MACE-MPA-0 (machine-learned potential) gives Cu2ZrTe3 in C2/m, no. 12 (2 GPa) (remark: without LO-TO splitting) an ω_max(Γ) of 201 cm⁻¹.
r2SCAN gives CuCdAlSe3 in Cm, no. 8 (remark: without LO-TO splitting) an ω_max(Γ) of 378 cm⁻¹.
PET-OMAD-S+D3(BJ) (machine-learned potential) predicts that YLu2F3Br6 in C2/m, no. 12 (-1% uniaxial strain parallel to [001]) (remark: without LO-TO splitting) has an ω_max(Γ) of 483 cm⁻¹.
r²SCAN+D3(BJ) predicts that Be2PN3 in Cmc21 (at 10 GPa) (remark: without LO-TO splitting) has an ω_max(Γ) of 1076 cm⁻¹.
HSE06 gives BaV2As2O11 in R-3m, no. 166 (at the lattice parameters of BaTa2As2O11) (remark: without LO-TO splitting) an ω_max(Γ) of 926 cm⁻¹.
rigid-ion Morse (force field) predicts that BaZrSi2O7 in C2, no. 5 (remark: without LO-TO splitting) has an ω_max(Γ) of 953 cm⁻¹.
PBEsol gives ordered Ga0.2Al0.8As0.4Sb0.6 in I-4m2, no. 119 (remark: without LO-TO splitting) an ω_max(Γ) of 352 cm⁻¹.
r2SCAN predicts that ordered Hg0.5Zn0.5S0.25Te0.5Se0.25 in Pm, no. 6 (remark: without LO-TO splitting) has an ω_max(Γ) of 273 cm⁻¹.
optPBE-vdW predicts that w-BN in P63mc, no. 186 (remark: without LO-TO splitting) has an ω_max(Γ) of 1113 cm⁻¹. In experiments on BN (hexagonal layered (h-BN), P63/mmc), the highest zone-centre phonon is 1365 cm⁻¹ (powder, Raman spectroscopy).
r²SCAN+rVV10 predicts that MoV2S4Se2 in P-3m1, no. 164 (remark: doubtful; without LO-TO splitting) has an ω_max(Γ) of 394 cm⁻¹.
HSE06 gives ordered Ba0.5Sr0.5Au in P4/mmm, no. 123 (remark: without LO-TO splitting) an ω_max(Γ) of 118 cm⁻¹.
MACE-MPA-0 (machine-learned potential) predicts that SrCO3 in R3m, no. 160 (+1% uniaxial strain parallel to [1-100]) (remark: without LO-TO splitting) has an ω_max(Γ) of 1389 cm⁻¹. As measured, unstrained SrCO3 (Pnma) has a highest zone-centre phonon of 1546 cm⁻¹ (298 K, Raman spectroscopy).
PBEsol gives Y2PtCu in Amm2, no. 38 (remark: without LO-TO splitting) an ω_max(Γ) of 179 cm⁻¹.
SevenNet-0 (machine-learned potential) predicts that Cr3Si in Fm-3m, no. 225 (under uniaxial strain of +1.6% in the [001] direction, other dimensions fixed) (remark: without LO-TO splitting) has an ω_max(Γ) of 313 cm⁻¹.
r2SCAN predicts that Pb2Zn3S3Se2 in R3m, no. 160 (remark: without LO-TO splitting) has an ω_max(Γ) of 299 cm⁻¹.
HSE06 gives Pd6CuAu2Zn3 in Cmmm, no. 65 (20 GPa) (remark: without LO-TO splitting) an ω_max(Γ) of 265 cm⁻¹.